DFT (PBEsol) gives BiSi2NbO8 (I-4m2) (+2.25% uniaxial strain along [001], other dimensions held) a calculated energy band gap of 0.90 eV.
DFT (r2SCAN) gives orthorhombic NiAuSn$_8$ (C222) (+4.5% uniaxial strain along [001], other dimensions held) a density of states within about 0.2 eV of the Fermi energy of 0.412 states/eV per atom.
GFN1-xTB (tight binding) predicts that monoclinic Ga$_7$AlN$_8$ (Cm) (-0.5% uniaxial strain along [010]) has a strain energy of 0.144 meV/atom and a uniaxial stress σ (positive in tension) of -0.718 GPa.
DFT (PBEsol) predicts that monoclinic TiWTaC$_3$ (C2/c) has a volume of 10.3 Å^3/atom.
rigid-ion Morse (force field) predicts that clinoenstatite (MgSiO3) (P21/c) has a volume of 10.7 Å^3/atom. As measured, it has a volume of 10.41 Å³/atom (diffraction).
revPBE gives tetragonal IrAl$_2$ (P4/mmm) a volume of 17.4 Å^3/atom.
DFT (PBEsol) gives IrCo2 (P-3m1) (at 20 GPa) (remark: not the ground state) a density of states within about 0.2 eV of the Fermi energy of 1.301 states/eV per atom, a mean magnitude of the group velocity on the Fermi surface of 3.282 10⁵ m/s, a spin polarisation near the Fermi level of -11.97 % and a maximum site-projected spin moment of 1.442 μ_B.
DFT (r2SCAN) predicts that trigonal Al$_2$BN$_3$ (P3m1) (at 6 GPa) (remark: doubtful) has an electron effective mass of 0.65 m₀.
vdW-DF-cx predicts that tetragonal MgSn$_5$O$_6$ (P4mm) has a m$_h$* (harmonic average over directions) of 1.486 m₀.
DFT (PBEsol) gives orthorhombic CdMg$_3$Sn$_2$O$_8$ (Imm2) (+1.5% shear strain between [010] and [100]) a strain energy of 0.327 meV/atom and a tangential stress of 0.560 GPa.
DFT (PBEsol) predicts that orthorhombic Ag$_5$In$_3$Sb$_4$ (Pmm2) (+1.6% biaxial strain in the (001) plane) has a volume of 22.9 Å^3/atom.
HSE06@PBE predicts that Mg3Zn2O5 (C2/m) (+1.6% biaxial strain in the (001) plane) has a calculated lowest direct bandgap of 4.509 eV.